Simulation summary

At the LDA level, AgSnZnMnSe4 [C2] (spins up-up-down) shows a net spin moment of 0.16 μ_B/atom.
According to PBEsol, In₂Sc₃Ga₂N₇ [I4mm, No. 107] has a volume of 11.2 Å^3/atom.
According to HSE06, Nb4MoSi3C8 [P3m1] (+0.8% biaxial strain in the (0001) plane) has a computed bandgap energy of 0.00 eV.
According to MACE-MPA-0 (machine-learned potential), Nb₈Fe [Fmmm, No. 69] (remark: without LO-TO splitting) has an ω_max(Γ) of 207 1/cm.
According to HSE06, MoNi3 [P63/mmc] has a lowest optical phonon frequency at Γ (imaginary shown as negative) of 130.6 1/cm.
According to HSE06, TiNbMo₅ [Fmm2, No. 42] has a formation energy per atom of -0.04 eV atom⁻¹.
At the r²SCAN level, Fe₃Sn₂ [R3̄m, No. 166] (at 3 GPa) shows a net spin moment of 1.36 μ_B/atom. In experiments on Fe3Sn2 (R-3m), the net moment is 1.26 μB/atom (roughly, at 5 K, by magnetometry, on a single crystal).
At the PBEsol level, Co₅Cu₃ [R3̄m, No. 166] shows a net spin moment of 1.05 μ_B/atom.
According to rVV10, C₁₀H₂₀MgO₁₂ [P1̄, No. 2] (at 1.5 GPa) has a lowest optical phonon frequency at Γ (imaginary shown as negative) of 66.03 1/cm.
At the r²SCAN level, Ru₃Ir₂Cu₂ [R3̄m, No. 166] shows a computed bandgap energy of 0.00 eV.
At the r²SCAN+D3(BJ) level, VSnSe₃Te [Pm, No. 6] shows a crystallographic density Dx of 5.907 g/cm³, a mean distance to the closest neighbouring atom of 2.590 angstrom, a cell parameter a of 6.236 angstrom, a b lattice parameter of 3.532 angstrom, a lattice parameter c of 6.820 angstrom and a β angle of the conventional unit cell of 91.39 °.
According to LDA, C₁₈H₁₄O₂Se₂ [P1̄, No. 2] has a computed min. direct gap of 1.122 eV.
At the r²SCAN level, Ca₄Ni₄AlCd [Pmmm, No. 47] shows a volume of 20.2 Å^3/atom.
According to PET-OMat-S (machine-learned potential), InCrO₂ [C2/m, No. 12] (-0.75% biaxial strain in the (010) plane) has an E_strained − E_unstrained of 1.286 meV/atom and an average in-plane normal stress (+ tensile, − compressive) of -2.158 GPa.
At the r²SCAN level, Ga2BiSb [P-4m2] (P-4m2 order with 33% unlike pairs) shows a crystallographic density Dx of 6.418 g/cm³, a mean distance to the closest neighbouring atom of 2.696 angstrom, a cell parameter a of 4.418 angstrom and a lattice parameter c of 24.93 angstrom.
According to PET-OMat-S (machine-learned potential), Mn4CuAgGa2 [Pm] (remark: without LO-TO splitting) has an ω_max(Γ) of 355 1/cm.
According to OFR2, Ta₂Zn [Fmmm, No. 69] has an electronic DOS in a window of about ±0.2 eV centered on the Fermi energy of 0.758 states/eV per atom and an average vF of 4.428 10⁵ m/s.
At the r²SCAN level, RbRuS2 [C2/c] shows a cell parameter a of 7.185 angstrom, a b lattice parameter of 11.55 angstrom, a lattice parameter c of 5.465 angstrom, a crystallographic density Dx of 3.969 g/cm³, a mean distance to the closest neighbouring atom of 2.538 angstrom and a β angle of the conventional unit cell of 112.4 °.
According to PBEsol, SnPb₂STe₂ [C2/m, No. 12] (C2/m order) (remark: doubtful: it relaxed to a cell whose proportions differ from the given one's by over 8%) has a computed bandgap energy of 0.00 eV.
According to HSE06, Cu4Zn2SiGeSe4Te4 [Amm2] has a computed bandgap energy of 0.45 eV.
According to HSE06, fluorite-type PtSn2 [Fm-3m] (-0.75% biaxial strain in the (111) plane) has an electronic DOS in a window of about ±0.2 eV centered on the Fermi energy of 0.272 states/eV per atom, an average vF of 10.47 10⁵ m/s, an E_strained − E_unstrained of 1.249 meV/atom and an average in-plane normal stress (+ tensile, − compressive) of -1.115 GPa.
At the PBEsol level, RaCr₂Bi₂ [I4/mmm, No. 139] (+2% biaxial strain in the (110) plane) shows an electronic DOS in a window of about ±0.2 eV centered on the Fermi energy of 0.640 states/eV per atom, a largest local magnetic moment (spin contribution) of 3.479 μB, an E_strained − E_unstrained of 4.077 meV/atom and an average in-plane normal stress (+ tensile, − compressive) of 1.161 GPa.
According to r²SCAN+D3(BJ), C6H14N4O6 [P21/c] (+3% biaxial strain in the (100) plane) (remark: doubtful) has a hole eff. mass (directional harmonic avg.) of 5.848 m_e.
According to PBEsol+SOC, Fe₂PdPtTe₈ [C2/m, No. 12] (+2% biaxial strain in the (001) plane) has a net spin moment of 0.14 μ_B/atom.
According to PBEsol, Cu₇Si₂ [P3̄m1, No. 164] has a volume of 11.6 Å^3/atom.
According to r²SCAN, Sn₂Te₂Se [Cmc2₁, No. 36] (-2.25% uniaxial strain along [100], other dimensions held) has a computed bandgap energy of 0.00 eV.
At the HSE06 level, Sr₂Ag₂PSb [P6̄m2, No. 187] (+1.5% biaxial strain in the (10-10) plane) shows a volume of 26.7 Å^3/atom.
At the PET-OMat-S (machine-learned potential) level, Al₄MnCu [P4/mmm, No. 123] shows a lowest optical phonon frequency at Γ (imaginary shown as negative) of 151.4 1/cm.
At the PBEsol level, AlIr₂Cu₂₁ [P2/m, No. 10] shows an electronic DOS in a window of about ±0.4 eV centered on the Fermi energy of 0.376 states/eV per atom.
At the r²SCAN+D3(BJ) level, SnO₂ [R3̄m, No. 166] shows a computed bandgap energy of 2.42 eV. When SnO2 (phase not stated) is measured, the band gap is 3.6 eV (macroscopic bulk).
According to PBEsol, MgZn₆Se₅Te₂ [R3m, No. 160] (+1.6% biaxial strain in the (0001) plane, other dimensions held) (remark: doubtful: the gap is so narrow that the bands may be inverted) has a me* of 0.08 m_e.
At the rVV10 level, ZrTiVS₆ [Cm, No. 8] shows a formation energy per atom of -1.33 eV atom⁻¹.